{"formula": "IrSn2", "sg": "I4/mcm", "xc": "DFT (r2SCAN)", "density [g/cm³]": 11.98, "mean distance to the nearest neighbour [Å]": 2.815, "lattice constant a [Å]": 6.446, "lattice constant c [Å]": 5.732, "mean distance from the Ir site to its 10 nearest neighbours [Å]": 2.825}
{"formula": "PdIn", "sg": "P6/mmm", "xc": "DFT (r2SCAN)", "resistivity from phonons at 300 K (in the basal plane) [μΩ cm]": 30.35, "resistivity from phonons at 300 K (along c) [μΩ cm]": 4.863, "electron-phonon coupling constant λ": 0.317, "electrons' mean free path at 300 K [nm]": 13.23}
{"formula": "CsSrAlI6", "sg": "P312", "xc": "DFT-PBEsol", "elastic constant C33 [GPa]": 8.26, "elastic constant C44 [GPa]": 4.18, "Poisson's ratio (Hill average)": 0.370, "longitudinal speed of sound in a polycrystal [km/s]": 1.829, "transverse speed of sound in a polycrystal [km/s]": 0.830, "elastic Debye temperature [K]": 76.10}
{"formula": "K2ZrRuO6", "sg": "Fm-3m", "xc": "DFT-PBEsol", "lowest optical phonon at the zone centre (negative if imaginary) [cm⁻¹]": 151.6, "electron-phonon coupling constant λ": 0.133, "electrons' mean free path at 300 K [nm]": 13.02}
{"formula": "Cs2MnCl4Br2", "sg": "I4/mmm", "xc": "hybrid DFT (HSE06)", "largest spin moment on one atom [μB]": 3.340}
{"formula": "Sr2Li2CoO2S2", "sg": "I4/mmm", "xc": "DFT-PBEsol", "density [g/cm³]": 4.124, "mean distance to the nearest neighbour [Å]": 2.278, "lattice constant a [Å]": 3.813, "lattice constant c [Å]": 19.07, "mean distance from the Li site to its 4 nearest neighbours [Å]": 2.403}
{"formula": "Ta2MoGa", "sg": "P4/mmm", "xc": "PET-MAD-S 1.6 (machine-learned potential)", "bulk modulus [GPa]": 166}
{"formula": "VRh", "sg": "P2/m", "case": "-1% biaxial strain in the (001) plane", "xc": "DFT (r2SCAN)", "lattice constant a [Å]": 4.439, "lattice constant b [Å]": 2.726, "lattice constant c [Å]": 6.588, "density [g/cm³]": 9.656, "mean distance to the nearest neighbour [Å]": 2.533, "shortest distance from V to its first shell of neighbours [Å]": 2.484}
{"formula": "NiAu5Sn6", "sg": "R-3", "xc": "r²SCAN+rVV10", "volume [Å³ per atom]": 21.5}
{"formula": "Cd2HgSSe2", "sg": "Cmc2_1", "xc": "PET-MAD-S 1.6 (machine-learned potential)", "bulk modulus [GPa]": 51}
{"formula": "Cd5HgSe3Te3", "sg": "P3m1", "xc": "Stillinger-Weber (force field)", "volume [Å³ per atom]": 30.7}
{"formula": "In4NAs3", "sg": "P3m1", "xc": "HISS", "density of states within about 0.2 eV of the Fermi level [states/eV per atom]": 0.033}
{"formula": "VNbWC3", "sg": "I4mm", "xc": "r²SCAN+rVV10", "volume [Å³ per atom]": 10.2}
{"formula": "NiPt3Co4", "sg": "C222", "xc": "DFT (LDA)", "net moment [μB per atom]": 1.07}
{"formula": "TeAsCl", "sg": "P6_3mc", "case": "+2.4% uniaxial strain along [1-100]", "xc": "DD-RSH-CAM", "theoretical smallest direct gap [eV]": 1.713}
{"formula": "AlBr2I", "sg": "P-1", "case": "at 6 GPa", "xc": "r²SCAN+D3(BJ)", "volume [Å³ per atom]": 26.4}
{"formula": "Al4NPSb2", "sg": "Pm", "xc": "MACE-MPA-0 (machine-learned potential)", "lowest optical phonon at the zone centre (negative if imaginary) [cm⁻¹]": 62.08}
{"formula": "ZrSi2", "sg": "I4/mmm", "xc": "MACE-MPA-0 (machine-learned potential)", "volume [Å³ per atom]": 16.4, "observed": "ZrSi2 (Cmcm): volume 16.79 Å³/atom (diffraction)"}
{"formula": "GaAl2P3", "sg": "Imm2", "xc": "DFT (r2SCAN)", "transverse speed of sound in a polycrystal [km/s]": 4.292, "elastic Debye temperature [K]": 519.0}
{"formula": "BaCaSe6", "sg": "Amm2", "xc": "PBEsol+D3(BJ)", "highest zone-centre vibration of the computed cell [cm⁻¹]": 271.9}
{"formula": "VNi", "sg": "P2_1/m", "xc": "OFR2", "energy of formation [eV per atom]": -0.18}
{"formula": "Zn5S3SeTe", "sg": "Imm2", "xc": "hybrid DFT (HSE06)", "mean electron mass [electron masses]": 0.17}
{"formula": "Sc2Zr2CoNiZn2", "sg": "I4mm", "xc": "DFT (LDA)", "remark": "doubtful: the average over energy may be far from the value at the Fermi level itself, and can even change the other way", "density of states within about 0.2 eV of the Fermi level [states/eV per atom]": 0.845}
{"formula": "CuIn2PSe2", "sg": "I-4m2", "xc": "DFT-PBEsol", "remark": "without LO-TO splitting", "top optical phonon [cm⁻¹]": 310}
{"formula": "ZrNbSn2Sb2", "sg": "P4mm", "xc": "HSE12", "lowest optical phonon at the zone centre (negative if imaginary) [cm⁻¹]": 85.11}
{"formula": "TiMo3C2P2", "sg": "P3m1", "xc": "hybrid DFT (HSE06)", "density of states within about 0.2 eV of the Fermi level [states/eV per atom]": 0.359, "shear modulus (Hill average) [GPa]": 106.5, "Young's modulus (Hill average) [GPa]": 279.4, "elastic constant C11 [GPa]": 341.2, "elastic constant C12 [GPa]": 153.2, "elastic constant C13 [GPa]": 223.8}
{"formula": "In4NAs2Sb", "sg": "R3m", "xc": "hybrid DFT (HSE06)", "density of states within about 0.2 eV of the Fermi level [states/eV per atom]": 0.097}
{"formula": "In2Ge2O7", "sg": "Fd-3m", "xc": "LAK", "theoretical band gap [eV]": 2.40, "observed": "In2Ge2O7 (C2/m): band gap 4.43 eV"}
{"formula": "Au2Al", "sg": "P6_3/mmc", "xc": "PET-OMat-S (machine-learned potential)", "volume [Å³ per atom]": 17.7}
{"formula": "silver aluminum telluride", "sg": "Pmn2_1", "case": "-1.6% biaxial strain in the (100) plane", "xc": "DFT (r2SCAN)", "theoretical smallest direct gap [eV]": 0.434, "observed": "unstrained AgAlTe2 (chalcopyrite, I-42d): band gap 2.2 eV"}
{"formula": "CaF2", "sg": "Fm-3m", "case": "+2.25% shear strain between [110] and [001]", "xc": "AM05", "energy relative to the unstrained cell [meV/atom]": 0.690, "shear stress [GPa]": 0.736}
{"formula": "InGa2N2As", "sg": "Imm2", "case": "-1.5% biaxial strain in the (001) plane", "xc": "hybrid DFT (HSE06)", "density of states within about 0.2 eV of the Fermi level [states/eV per atom]": 0.084, "energy relative to the unstrained cell [meV/atom]": 3.252, "mean in-plane stress, positive in tension [GPa]": -2.252}